Calculated properties

MnGeAs2 [I-42d] by BLYP (remark: in its own antiferromagnetic order) -> net magnetic moment μ 0.00 μB per atom
A15 AlMo3 [Pm-3n, cubic] by HSE -> atomic volume 14.8 Å^3/atom
pyrochlore La2Hf2O7 [Fd-3m] by rVV10 -> atomic volume 14.6 Å^3/atom
tetragonal AlCuTe2 [I-42d, tetragonal] by GGA-PBEsol -> unit-cell parameter a 5.994 Å, c 11.948 Å [measured: a = 5.96, c = 11.78 Å (experimental value quoted from Hahn et al.)]
tetragonal B2CLuNi2 [I4/mmm, tetragonal] by r2SCAN0 -> E_form -0.45 eV/atom
skutterudite IrSb3 by HSE -> theoretical bandgap energy 0.74 eV
AlB2-type B2Cr by DFT-LDA -> unit-cell parameter a 2.952 Å, c 2.850 Å [measured: a = 2.971, c = 3.068 Å (powder, 300 K, X-ray diffraction)]
sillenite-type Bi12O20Si by B3LYP -> atomic volume 16.8 Å^3/atom [measured: volume 15.63 Å³/atom (diffraction)]
monoclinic CdCsInTe3 [C2/c, monoclinic] by revPBE+D3 (remark: it relaxed far from the starting structure) -> atomic volume 39.4 Å^3/atom [measured: volume 39.58 Å³/atom (293 K, diffraction)]
K2Cd(CN)4 [Fd-3m] by MS2 -> unit-cell parameter a 12.894 Å [measured: a = 12.87 Å (H1_1 (spinel type), diffraction)]
hexagonal Ba3O9Sb2Zn [P6_3/mmc, hexagonal] by B3LYP -> unit-cell parameter a 5.933 Å, c 14.670 Å [measured: a = 5.854, c = 14.45 Å (diffraction)]
γ-Ag2O4W by AM05 -> atomic volume 14.5 Å^3/atom
cubic Laves phase GdIr2 by r2SCAN0 -> atomic volume 17.8 Å^3/atom [measured: volume 17.93 Å³/atom (diffraction)]
cubic Dy2O3 by optB88-vdW -> atomic volume 15.1 Å^3/atom [measured: volume 15.01 Å³/atom (diffraction)]
rhombohedral InNaO2 [R-3m, rhombohedral] by DFT-LDA -> unit-cell parameter a 3.207 Å, c 16.032 Å [measured: a = 3.235, c = 16.35 Å (CsCl2I type)]
Ag3VO4 [C2/c], on the r2SCAN structure by r2SCAN with independent particles and HSE06's gap, where absorption reaches 1 per μm (remark: by direct transitions alone, 0.59 eV above the indirect gap) -> theoretical optical (excitonic) gap 2.63 eV
BaCuB2O5 [C2] by RPBE -> unit-cell parameter a 6.549 Å, cell length b 9.359 Å, c 4.262 Å, β 96.88 deg [measured: a = 6.485, b = 9.165, c = 3.971 Å (on the paper's own axes)]
monoclinic Al3H3Mn2O14Si3 [P2_1/m, monoclinic] by RPBE -> modulus of elasticity in shear (isotropic) 64.5 GPa, isotropic Young's modulus 162 GPa, isotropic Poisson's ratio 0.256, C11 177 GPa, C12 72.3 GPa, C13 67.7 GPa
tetragonal ClHg [I4/mmm, tetragonal] by GGA-PBE (remark: without LO-TO splitting) -> highest-frequency Γ mode without LO–TO splitting 273 1/cm [measured: highest zone-centre phonon 270 cm⁻¹ (A1g symmetric Hg-Cl stretch, Raman)]
tetragonal La10OSe14 [I4_1/acd, tetragonal] by revPBE -> E_form -2.08 eV/atom
α-LiO4PZn by revPBE+D3 -> atomic volume 11.9 Å^3/atom [measured: volume 11.97 Å³/atom (diffraction)]
triclinic I5Nb [P-1, triclinic] by rVV10 -> atomic volume 38.8 Å^3/atom [measured: volume 37.95 Å³/atom (diffraction)]
cubic ClTl [Pm-3m, cubic] by GGA-PBEsol -> unit-cell parameter a 3.769 Å [measured: a = 3.834 Å (CsCl type, 298 K)]
orthorhombic Ag11KO16V4 [Pbca, orthorhombic] by HSE -> E_form -1.24 eV/atom
tetragonal BeO4S [I-4, tetragonal] by revTPSS -> E_form -1.79 eV/atom [measured: formation enthalpy -288.05 kcal/mol (α, 298 K)]
ferroselite (FeSe2) by r2SCAN0 -> bulk modulus 100 GPa [measured: bulk modulus 121.6 GPa (marcasite-type orthorhombic, single crystal, 300 K, single-crystal X-ray microdiffraction in diamond anvil cell)]
distorted rutile MoO2 by PET-OMATPES (a learned potential that was trained on r2SCAN), at its own relaxed structure and not DFT's (remark: in space group P4_2/mnm) -> atomic volume 11.0 Å^3/atom [measured: volume 10.83 Å³/atom (diffraction)]
α-AlHO2 by PET-OMAD, Reuss's bound at 300 K, on a structure that the potential relaxed and DFT didn't -> bulk modulus 151 GPa [measured: bulk modulus 145.3 GPa (ultrasonics by Haussühl)]
montebrasite (AlHLiO5P) by HSE (remark: of the electrons alone, at long wavelengths) -> index of refraction (n) 1.61, birefringence 0.0293 [measured: refractive index 1.623 (montebrasite, at 589 nm, middle principal value)]
α-Cl6W by r2SCAN+rVV10 -> theoretical bandgap energy 1.85 eV
LiGdF4 [I41/a] by GGA-PBE -> C33 140 GPa, C44 34.5 GPa, C66 24.6 GPa
triclinic Ag6Mo10O33 [P-1, triclinic] by r2SCAN+rVV10 -> low-frequency dielectric constant 16.3 [measured: static permittivity 14 (ceramic, microwave frequency, sintered at 500 °C)]